YbNi2Si2 (ytterbium nickel silicide) (I4/mmm), under biaxial strain of +1.5% in the (100) plane
functional: HSE12s
cell volume per atom: 15 A^3/atom

Mg3BN3 (P4/mmm), under 16 GPa pressure
functional: PBEsol
cell volume per atom: 10 A^3/atom
experimental value: Mg3BN3 (P63/mmc) at ambient pressure: volume = 12.46 Å³/atom (diffraction)

Mg-Cu-In compound MgCu2In (Fm-3m)
functional: r2SCAN
remark: without LO-TO splitting
maximum zone-center phonon frequency (no LO-TO splitting): 250 cm^-1

Sr3SSe2 (Immm)
functional: r2SCAN
remark: without LO-TO splitting
maximum zone-center phonon frequency (no LO-TO splitting): 204 cm^-1

Mg-Ta-Ni compound MgTaNi2 (P4/mmm), lattice fixed to that of MgTaRh2
functional: r2SCAN
electronic density of states near the Fermi level (within about 0.2 eV): 0.485 states/eV per atom
mean magnitude of the group velocity on the Fermi surface: 4.397 10⁵ m/s

LiBaOH (P4/nmm)
functional: LDA
minimum optical phonon frequency ω_min at the Γ point (imaginary modes negative): 83.46 cm^-1
ε_∞ (isotropic average): 4.489
n_avg (long-wavelength limit, mean over directions): 2.119
optical anisotropy Δn (n_e − n_o): 0.030

TiNbC (titanium niobium carbide) (I41md)
functional: r2SCAN
crystallographic density D_x: 6.210 g/cm³
average nearest-neighbor distance ⟨d_NN⟩: 2.134 angstrom
cell parameter a: 6.122 angstrom
lattice constant c: 8.721 angstrom
avg. NN distance at the Nb site (3 neighbors): 2.191 angstrom

NaO2Cl (Cmcm)
functional: HSE06
calculated direct gap E_g,dir: 4.807 eV

SrIr2Ge2 (strontium iridium germanide) (I4/mmm)
functional: LAK
electronic density of states near the Fermi level (within about 0.2 eV): 0.237 states/eV per atom

LaZn2Sb (P4/mmm)
functional: PBEsol
C13: 32.45 GPa
C33: 80.36 GPa
C44: 30.63 GPa
Poisson's ratio (Voigt–Reuss–Hill average): 0.262
longitudinal sound speed in the polycrystalline material: 3.862 km s⁻¹
polycrystalline transverse sound velocity: 2.193 km s⁻¹

Zr-Cd-Ag compound Zr4CdAg (P4/mmm)
functional: optB86b-vdW
remark: doubtful: it includes the strain energy of another functional's geometry
E_form: -0.1 eV atom⁻¹

BeAl2Te3Se (P1)
functional: r2SCAN
minimum optical phonon frequency ω_min at the Γ point (imaginary modes negative): 78.43 cm^-1
ε_∞ (isotropic average): 6.770
n_avg (long-wavelength limit, mean over directions): 2.602

cubic Laves phase NbCr2, under biaxial strain of +1.5% in the (001) plane
functional: LDA
minimum optical phonon frequency ω_min at the Γ point (imaginary modes negative): 191.8 cm^-1

K2NaOBr (P4/mmm)
functional: LDA
E_form: -1.7 eV atom⁻¹

MgCdSnS3 (P3m1), +0.5% biaxial strain in the (11-20) plane
functional: r2SCAN-L
energy relative to the unstrained structure: 0.289 meV per atom
mean in-plane stress σ_∥ (positive = tensile): 0.584 GPa

TiO2(B) (C2/m), uniaxial strain ε = +0.5% along [010]
functional: r2SCAN
maximum first-shell O–neighbour separation r_max: 2.128 angstrom
mean strain normal to the load axis: -0.149 %

Mo3Cr (Immm)
functional: HSE06
minimum optical phonon frequency ω_min at the Γ point (imaginary modes negative): 155.7 cm^-1

ZnO (zinc oxide) (P42/mmc)
functional: PBEsol
calculated energy gap: 0.0 eV
experimental value: ZnO (phase not stated): band gap = 3.2 eV (probably optical gap)

La-Cu compound La2Cu (R-3m)
functional: LDA (VWN)
electronic density of states near the Fermi level (within about 0.2 eV): 1.457 states/eV per atom
mean magnitude of the group velocity on the Fermi surface: 2.918 10⁵ m/s

Au9InSb2 (P-3m1)
functional: WC
remark: doubtful
electronic density of states near the Fermi level (within about 0.4 eV): 0.313 states/eV per atom

hexagonal diamond Si (P63/mmc), -2% biaxial strain in the (11-20) plane
functional: SCC-DFTB (tight binding)
cell volume per atom: 20 A^3/atom
experimental value: unstrained Si (Fd-3m): volume = 20.02 Å³/atom (diffraction)

CdI2-type HfS2, under 8 GPa pressure
functional: PET-OMAD-S+D3(BJ) (machine-learned potential)
cell volume per atom: 18 A^3/atom

Nb-Co-Ti compound NbCo2Ti (Fm-3m)
functional: HSE06
calculated energy gap: 0.0 eV

Cr-Au compound CrAu4 (C2/m), under biaxial strain of +3% in the (001) plane
functional: PBEsol+SOC
electronic density of states near the Fermi level (within about 0.4 eV): 0.502 states/eV per atom
maximum spin magnetic moment on a single atom: 3.457 μB
largest magnitude of the atomic orbital moment μ_L: 0.025 μB
experimental value: unstrained CrAu4 (Au4X structure, I4/m): ordered moment = 3.2 μB (for Cr, literature magnetic measurement)